Computed values

formula  symmetry  system  theory  remark  result  observed
NiPS3  C2/m, No. 12  (001) plane strained biaxially by +1%  HSE06  -  computed smallest direct gap 2.964 eV; largest spin moment on one atom 1.508 μB  unstrained NiPS3 (monoclinic layered honeycomb, C2/m): ordered moment = 1.05 μB (for Ni, quoted from earlier experiment); unstrained NiPS3 (monoclinic, C2/m): band gap = 1.6 eV (approximate)
ordered TiSi0.5Ge0.5  Pmmm, No. 47  (100) plane strained biaxially by +1.2%  PBE  -  computed band gap 0.00 eV  -
Cu3BiP2Cl2  Fmm2  at 3 GPa  PBE  -  computed band gap 0.38 eV  -
Zn3S2Se  I-4m2, No. 119  -  PET-OMat-S (machine-learned potential)  -  energy of formation -0.78 eV/atom  -
RuNbCN  P-6m2  -  PBEsol  -  density 7.727 g/cm³; mean distance to the nearest neighbour 2.034 Å; lattice constant a 3.522 Å; lattice constant c 4.400 Å; mean distance from the Ru site to its 5 nearest neighbours 2.100 Å  -
ordered In0.5Ga1.5O3  R32, No. 155  -  LDA  doubtful: it includes the strain energy of another functional's geometry  energy of formation -2.11 eV/atom  -
tetrataenite (NiFe)  -  at 5 gigapascals  PBEsol  without LO-TO splitting  top optical phonon 314 cm-1  -
ZrVSe4  P4/mmm, No. 123  -  PBEsol  -  largest spin moment on one atom 1.779 μB  -
WSTe  -  sheet  HSE06  -  computed band gap 1.89 eV  -
IrNi3SiGe3  Pm  -  r²SCAN  -  density 9.376 g/cm³; mean distance to the nearest neighbour 2.348 Å; lattice constant a 5.296 Å; lattice constant b 3.452 Å; lattice constant c 5.951 Å; β of the conventional cell 90.36 °  -
Na2H4NiSe2O10  P-1, No. 2  -  PBEsol  -  largest spin moment on one atom 1.614 μB  -
ZrCo6Ge3Si3  P-6m2, No. 187  -  PBEsol  -  energy of formation -0.57 eV/atom  -
GeSi5  P2/m, No. 10  at 1 gigapascals  PBEsol  doubtful  mean electron mass 0.26 m_e  -
fcc Co  -  -  revPBE  -  volume 11.1 Å³/atom  volume = 11.17 Å³/atom (diffraction)
Zr2Mo5CrN8  P2/m, No. 10  at 9 gigapascals  r²SCAN  -  volume 10.0 Å³/atom  -
LuYOsMg  F-43m, No. 216  -  PBEsol  -  density 9.617 g/cm³; mean distance to the nearest neighbour 2.994 Å; lattice constant a 6.913 Å; mean distance from the Mg site to its 8 nearest neighbours 2.994 Å  -
ordered BaAgP0.5Sb0.5  P-6m2, No. 187  -  PBEsol  -  density 6.401 g/cm³; mean distance to the nearest neighbour 2.923 Å; lattice constant a 4.635 Å; mean distance from the Sb site to its 3 nearest neighbours 2.676 Å  -
ordered W0.75Mo0.25S2  P-6m2, No. 187  (0001) plane strained biaxially by -4.5%  GFN1-xTB (tight binding)  -  energy relative to the unstrained cell 53.83 meV/atom; mean in-plane stress, positive in tension -12.15 GPa  -
CrB-type ZrNi  -  at 15 gigapascals  LDA  -  density of states within about 0.2 eV of the Fermi level 0.700 states/eV per atom; mean Fermi velocity 3.122 10⁵ m/s  -
SnCdSe2  -  2D sheet  PBEsol  -  hole mass (harmonic mean over directions) 0.669 m_e  -
Sc2In2AlBN6  Cm, No. 8  -  PET-OMat-S (machine-learned potential)  -  energy of formation -0.85 eV/atom  -
TlInN2  P3m1, No. 156  (10-10) plane strained biaxially by +2%  PBE0  doubtful: the step to a band edge, which was taken from another method's bands, may not hold here  computed smallest direct gap 0.842 eV  -
KCuH2O2  Amm2, No. 38  at 6 gigapascals  PBE  doubtful  density of states within about 0.2 eV of the Fermi level 0.086 states/eV per atom  -
TiRuNi2Si8  Cmmm, No. 65  -  PBEsol  -  volume 14.1 Å³/atom  -
Sn2PbSi5  Cmm2, No. 35  -  PBEsol  -  volume 25.4 Å³/atom  -
ordered GaTe0.5Se0.5  P-6m2, No. 187  uniaxial [11-20] strain of -2.4%, laterally clamped  PBE+rVV10L  -  computed smallest direct gap 0.344 eV  GaTe0.5Se0.5 (alloy, monoclinic, C2/m): band gap = 1.8 eV (nanostructure, photoluminescence)
Co3Ni4Cu  P4mm, No. 99  -  PET-OMat-S (machine-learned potential)  -  shear modulus (Hill average) 86.81 GPa; Young's modulus (Hill average) 225.1 GPa; elastic constant C11 333.6 GPa; elastic constant C12 73.62 GPa; elastic constant C13 148.4 GPa; elastic constant C33 250.0 GPa  -
Fe3TeO6  R3  -  rSCAN  -  net moment 0.45 μB/atom  -
MnP-type FeP  Pnma, No. 62  -  PBEsol  -  density 6.575 g/cm³; mean distance to the nearest neighbour 2.207 Å; lattice constant a 5.104 Å; lattice constant b 3.007 Å; lattice constant c 5.716 Å; mean distance from the P site to its 6 nearest neighbours 2.264 Å  density = 6.07 g/cm³ (MnP type, 298 K), a = 5.197, b = 3.099, c = 5.794 Å (orthorhombic MnP-type, 300 K, Pnma setting, diffraction, on the paper's own axes)
ordered Ba0.5Sr0.5RuO3  Imm2, No. 44  -  r²SCAN  doubtful: it includes the strain energy of another functional's geometry  energy of formation -2.03 eV/atom  -
ordered Hf0.5Zr0.5N  P4/mmm, No. 123  (001) plane strained biaxially by -1%  r²SCAN  -  density of states within about 0.2 eV of the Fermi level 0.294 states/eV per atom; mean Fermi velocity 10.51 10⁵ m/s  -
TiPtSi2  P21/m  -  PBE  -  density of states within about 0.2 eV of the Fermi level 0.375 states/eV per atom  -